r²SCAN run on AlHf₂VO₈ in I4̄, no. 82, (001) in-plane biaxial strain of +3.6% finished: calculated minimum vertical band gap = 1.897 eV
rev-vdW-DF2 run on WNb₃S₇Se in P3m1, no. 156, at 6 GPa finished: atomic volume = 18 Å³ per atom
LDA run on SnCdSeTe in R3m, no. 160 finished: atomic volume = 26 Å³ per atom
GGA-PBEsol run on Sn₂CO₂ in I4̄m2, no. 119, at 3 GPa finished: lattice parameter a = 3.466 Å, length of lattice vector c = 11.53 Å, ρ = 6.749 g/cc, mean distance to the closest neighbouring atom = 2.030 Å, ⟨d⟩ from the Sn site to its 4 NNs = 2.070 Å
MACE-MPA-0 (machine-learned potential) run on antiperovskite Fe₃RhN, (001) in-plane biaxial strain of +0.5% finished: total energy per atom referenced to zero strain = 0.440 meV/atom, average in-plane stress (tensile positive) = 1.214 GPa
RPBE run on PbZnS₂ in R3̄m, no. 166 finished: calculated electronic band gap = 0.2 eV
vdW-DF2 run on In in Cmme, at 1 GPa finished: average DOS within approximately ±0.4 eV of the Fermi level = 0.602 states/eV per atom, enthalpy relative to the Pm3̄m phase = -48.47 meV/atom
PBE+U run on RbCoZrF7 in Cmcm finished: magnetic moment per atom = 0.3 μB per atom
revTPSS run on BiIn₂SbTe₆ in R3m, no. 160 (remark: doubtful: it includes the strain energy of another functional's geometry) finished: heat of formation = -0.2 eV atom⁻¹
RPBE run on BaMnSn2 in I4/mmm finished: magnetic moment per atom = 0.0 μB per atom
PET-MAD-S 1.6 (machine-learned potential) run on YAlN₂ in P4̄m2, no. 115 finished: modulus of rigidity (Hill average) = 41.65 GPa, VRH-averaged elastic modulus E = 114.1 GPa, C11 = 242.6 GPa, C12 = 79.77 GPa, C13 = 135.3 GPa, C33 = 146.5 GPa
GGA-PBEsol run on PtMnSb in I4̄m2, no. 119 (remark: not the ground state) finished: heat of formation = -0.2 eV atom⁻¹
GGA-PBEsol run on ordered In₀.₅Ga₀.₅N in P3m1, no. 156 finished: bulk elastic modulus = 153 GPa
GGA-PBEsol run on SC16 aluminium arsenide finished: Poisson's ratio (Hill) = 0.255, empirically estimated Vickers hardness = 6.348 GPa, aggregate compressional wave velocity VP = 5.629 km/s, vt (polycrystal) = 3.229 km/s, Debye temperature (elastic) = 387.1 K; vs lab value: AlAs (F-43m): Knoop hardness = 5 GPa, longitudinal speed of sound = 5.7 km/s (approximate, derived from GaAs/AlAs superlattice line frequencies with elastic model, along growth axis, Raman folded acoustic phonons); AlAs (sphalerite, F-43m): Debye temperature = 417 K; AlAs (zincblende, F-43m): Poisson's ratio = 0.3
PBEsol+D3 run on InAl₅P₆ in P31m, no. 157 finished: heat of formation = -0.5 eV atom⁻¹
PET-OMAD-S (machine-learned potential) run on MgCdSSe in P3m1, no. 156, uniaxial strain ε = +3.6% along [112̄0] finished: total energy per atom referenced to zero strain = 4.138 meV/atom, uniaxial normal stress (compression negative) = 1.478 GPa
GGA-PBEsol run on PbHgZn3S5 in R3m finished: atomic volume = 23 Å³ per atom
r²SCAN run on WSeTe, 2D sheet finished: average DOS within approximately ±0.2 eV of the Fermi level = 0.237 states/eV per atom
PBE+SOC run on B3 magnesium sulphide finished: modulus of rigidity (Hill average) = 19.12 GPa, VRH-averaged elastic modulus E = 51.20 GPa, C11 = 67.28 GPa, C12 = 45.80 GPa, C44 = 28.12 GPa
GGA-PBEsol run on GeSiO4 in P21, at 2 GPa finished: atomic volume = 14 Å³ per atom
GGA-PBEsol run on Sr3Co2O5Cl2 in I4/mmm, +2% biaxial strain in the (001) plane, other dimensions held (remark: doubtful) finished: magnetic moment per atom = 0.3 μB per atom
revPBE run on RbAu₃Se₂ in P3̄m1, no. 164, (0001) in-plane biaxial strain of +1.2% finished: CBM effective mass = 0.33 m_e
GGA-PBEsol run on MgCd₂SeTe₂ in Cm, no. 8 finished: frequency of the lowest Γ-point optical mode (negative values denote imaginary frequencies) = 37.83 cm^-1
revTPSS run on lithium metaborate (LiBO₂) in P2₁/c, no. 14, uniaxial strain ε = -1.5% along [001] finished: CBM effective mass = 0.60 m_e